Calculated properties

compound  symmetry  theory  result  observed
KYS<sub>2</sub>  R-3m  DFT (PBEsol)  G<sub>VRH</sub> 30.07 GPa; E<sub>VRH</sub> 74.34 GPa; elastic stiffness c11 96.46 GPa; elastic stiffness c12 25.83 GPa; elastic stiffness c13 25.76 GPa  -
PdSiGe  I-4m2  PET-OMat-S (machine-learned potential)  E<sub>form</sub> 0.0 eV atom⁻¹  -
zinc monoxide  -  DFT (PBEsol)  G<sub>VRH</sub> 39.45 GPa; E<sub>VRH</sub> 108.6 GPa; elastic stiffness c11 203.1 GPa; elastic stiffness c12 126.7 GPa; elastic stiffness c13 111.9 GPa  shear modulus 44.2 GPa (zincite, polycrystal, 298 K, 99% dense, ultrasonic interferometry), Young's modulus 119 GPa (ceramic, 298 K, 0.5% porosity), C11 209.7 GPa (single crystal, 300 K), C12 120 GPa (zincite, single crystal, 298 K), C13 105.1 GPa (single crystal, 300 K)
osmium(IV) sulfide  P4<sub>2</sub>/mnm  DFT (PBEsol)  ρ 8.253 g/cm3; avg. NN distance r<sub>NN</sub> 2.308 Å; unit-cell parameter a 5.282 Å; lattice parameter c 3.669 Å; average distance from the S site to its 3 nearest neighbors 2.319 Å  OsS2 (cubic, Pa-3): density 9.47 g/cm³